Simulation summary

* LaYPo2 [No. 123]: PET-MAD-S 1.6 (machine-learned potential) largest normal-mode wavenumber at the simulation cell's Brillouin-zone center 134.8 cm⁻¹
* BaAl2Sn2 [No. 139], (100) face, 7.0 Å slab: DFT-r2SCAN (remark: doubtful) density of states within about 0.2 eV of the Fermi energy 0.407 states/eV per atom
* Fe2RuIr8 [C2/m]: MACE-MPA-0 (machine-learned potential) (remark: not the ground state) G_Hill 197.9 GPa, Hill Young's modulus E_H 499.2 GPa, largest normal-mode wavenumber at the simulation cell's Brillouin-zone center 196.9 cm⁻¹, enthalpy of mixing ΔH_mix from the C2/m end members Fe3Ir8 and Ru3Ir8 1.124 meV per atom, ν (Hill average) 0.262, v_L (polycrystal) 5.702 km s⁻¹
* TiNi3Ge2 [P63/mmc], Sn substituting for Ge, 1 in 12: DFT-r2SCAN density of states within about 0.4 eV of the Fermi energy 0.678 states/eV per atom
* Sc2Ni [No. 227]: DFT (LDA) (remark: doubtful: it includes the strain energy of another functional's geometry) formation energy per atom -0.33 eV atom⁻¹
* Ba2AuCu [Amm2], neutral Ba vacancy (6-fold site), 24-atom cell, from the pure elements: DFT-PBEsol defect formation enthalpy ΔH_f 1.81 eV
* CoNi3 [No. 187], (11-20) face, 7.4 Å slab: DFT-PBEsol workfunction 4.55 eV
* Rb2NaP [No. 194], neutral vacant sodium site, 32-atom host supercell, chemical potentials taken from the elemental phases: DFT-r2SCAN defect formation enthalpy ΔH_f 1.22 eV
* ScTlGeBr6 [P312], In substituting for Tl, 1 in 6: DD-RSH-CAM calculated max. energy gap near E_F 4.559 eV, calculated highest occupied to lowest unoccupied eigenvalue gap 4.559 eV
* Hf2ZrVSe8 [No. 10], tantalum at the hafnium position (site 1 of 2), 1/4 substitution: HSEsol total spin moment per cell 3.041 μB, highest spin moment of any atom 1.805 μB
* VMn2Ga [No. 225], (110) face, 4.1 Å slab: LDA+SOC (remark: doubtful) density of states within about 0.2 eV of the Fermi energy 1.227 states/eV per atom, highest spin moment of any atom 2.965 μB, max. abs. orbital moment on a single atom 0.029 μB
* Ba3GeO [No. 62], (001) face, 14.9 Å slab: HISS calculated E_g 0.41 eV; vs measured: Ba3GeO (Pnma): optical gap 0.58 eV (at an unstated temperature, by diffuse reflectance, on a polycrystal)